DFT results

Compound & Space group & System & Method & Remark & Highest phonon wavenumber at q = 0 (without LO–TO splitting) [cm-1] & experiment \\
\hline
SrThCl$_6$ & No. 148 & - & PET-MAD-S 1.6 (machine-learned potential) & without LO-TO splitting & 304 & - \\
BaHgGa$_2$Al & No. 119 & on the lattice of BaZnGa2Al & PET-MAD-S 1.6 (machine-learned potential) & without LO-TO splitting & 245 & - \\
chalcopyrite copper gallium sulfide & - & -0.75% biaxial strain in the (001) plane & r²SCAN & without LO-TO splitting & 365 & unstrained CuGaS2 (chalcopyrite, I-42d): highest zone-centre phonon = 372 cm⁻¹ (Raman spectroscopy) \\
BeZn4SSe4 & R3m & - & GGA-PBEsol & without LO-TO splitting & 525 & - \\
Y8Si5C & I-4 & - & PET-OMat-S (machine-learned potential) & without LO-TO splitting & 352 & - \\
Sc$_2$TiRh$_3$ & No. 65 & - & MACE-MPA-0 (machine-learned potential) & without LO-TO splitting & 231 & - \\
ordered Cs$_{0.4}$Li$_{0.6}$At & No. 12 & +2.4% biaxial strain in the (100) plane & PET-MAD-S 1.6 (machine-learned potential) & doubtful: it relaxed to a cell whose proportions differ from the given one's by over 8%; without LO-TO splitting & 276 & - \\
rock-salt GaP & Fm-3m & - & HSE & without LO-TO splitting & 131 & GaP (F-43m): highest zone-centre phonon = 364.8 cm⁻¹ (far-infrared ellipsometry) \\
bromellite (beryllium oxide) & - & - & GGA-PBEsol & without LO-TO splitting & 871 & highest zone-centre phonon = 1097 cm⁻¹ (bromellite, Raman) \\
SnSi2Ge3 & Cm & +2% biaxial strain in the (001) plane & GFN1-xTB (tight binding) & without LO-TO splitting & 381 & - \\
Be$_4$CdTe$_5$ & No. 119 & +1.6% uniaxial strain along [001] & GFN1-xTB (tight binding) & without LO-TO splitting & 631 & - \\
Cs2RuBr6 & Fm-3m & - & r²SCAN & doubtful: the run may have ended in a false, metastable or unconverged electronic or spin state; without LO-TO splitting & 219 & - \\
SnGePb & No. 156 & - & PET-OMat-S (machine-learned potential) & without LO-TO splitting & 202 & - \\
Ba$_2$Ca$_2$IBr$_7$ & No. 8 & - & r2SCAN+D3(BJ) & without LO-TO splitting & 205 & - \\
cesium hexachloroniobate(V) (CsNbCl$_6$) & No. 148 & at 4 GPa & r²SCAN & without LO-TO splitting & 382 & - \\
VFeSb & F-43m & +1.5% uniaxial strain along [001] & GGA-PBEsol & without LO-TO splitting & 280 & - \\
Lu$_2$PtAl$_3$ & No. 166 & - & BEEF-vdW & without LO-TO splitting & 395 & - \\
Ca5VO6 & C2/m & -1% uniaxial strain along [010] & HSE & not the ground state; without LO-TO splitting & 500 & - \\
Sc$_2$SnN & No. 166 & - & GGA-PBEsol & without LO-TO splitting & 490 & - \\
ordered MgS$_{0.5}$Te$_{0.5}$ & No. 156 & - & CAM-B3LYP & without LO-TO splitting & 346 & - \\
Hg$_4$SSe$_2$Te & No. 160 & - & GGA-PBEsol & without LO-TO splitting & 240 & - \\
VTaC & No. 160 & - & GGA-PBEsol & without LO-TO splitting & 706 & - \\
YAgSn$_2$S$_4$ & No. 10 & - & r²SCAN & without LO-TO splitting & 281 & - \\
InGa3P2Sb2 & P-4m2 & -1% biaxial strain in the (001) plane & GGA-PBEsol & without LO-TO splitting & 325 & - \\